We ran DFT (PBEsol) on a Si dopant on a Ga site in Al1 Ga1 N2 (space group Pmn21, no. 31) (on 1 of 8 sublattice sites) and found that its lattice parameter along the a axis is 3.144 Å, its b is 5.433 Å, its cell parameter along the c axis is 5.109 Å, its average of the 4 shortest interatomic distances from the doping site is 1.784 Å and its relative change in mean atomic volume is -0.012 %.
Experimentally, bulk Zr (hexagonal, P63/mmc) has a band gap of 0 eV (a metal, no gap). We ran DFT-LDA on fcc zirconium (001) (8.9 Å thick film) and found that its theoretical E_gap is 0.00 eV.
When Ge3 Sn1 (11-20) (space group R3m, no. 160) (H-capped slab of thickness 6.4 Å) is calculated with r2SCAN+D3(BJ)-ATM (remark: doubtful: it includes the strain energy of another functional's geometry), the γ (relative to bulk and molecular H2) is 0.386 J m⁻².
When B2 TiRu (110) (4.4 Å thick film) is calculated with DFT (r2SCAN) (remark: doubtful: it includes the strain energy of another functional's geometry), the surface energy γ is 2.62 J m⁻².
We ran DFT (PBE) on Au1 Ca6 Mg1 (100) (space group C2/m, no. 12) (5.9 Å thick film) and found that its WF is 2.80 eV.
We ran r2SCAN+rVV10 on a two-dimensional crystal of Br5 I3 Mg4 and found that its E_vac − E_VBM is 6.63 eV.
When NiAgCu4 (space group Cm) is calculated with EAM (force field) (remark: doubtful: it relaxed to a cell whose proportions differ from the given one's by over 8%; without LO-TO splitting), the top zone-centre optical mode is 244 cm^-1.
In the lab, the (110) surface of GaP (F-43m) shows a surface energy of 1.9 J/m² (zinc-blende, (110) face). When zinc-blende gallium(III) phosphide (110) (7.8 Å thick film) is calculated with PBE+D3(BJ), the surface energy γ is 1.00 J m⁻².
When Ga3 In2 Sc3 (space group P-6m2, no. 187) is calculated with MACE-MPA-0 (machine-learned potential), the G_VRH is 26.74 GPa, the isotropic Young's modulus in the Voigt–Reuss–Hill (VRH) scheme is 69.56 GPa, the elastic stiffness constant C11 is 76.09 GPa, the elastic stiffness constant C12 is 41.11 GPa, the elastic stiffness constant C13 is 44.95 GPa and the elastic stiffness constant C33 is 123.3 GPa.
We ran DFT (PBE) on Ga3AlN4 (space group Cm) and found that its atomic volume is 11.5 Å³ per atom.
In experiments on bulk Cu (Fm-3m), the band gap is 0 eV (a metal, no gap). We ran DFT-LDA on fcc copper (111) (12.6 Å thick film) and found that its theoretical E_gap is 0.00 eV.
We ran DFT (PBE) on FeB-type hafnium monosilicide (001) (10.4 Å thick film) (remark: doubtful: it includes the strain energy of another functional's geometry) and found that its surface energy γ is 2.32 J m⁻².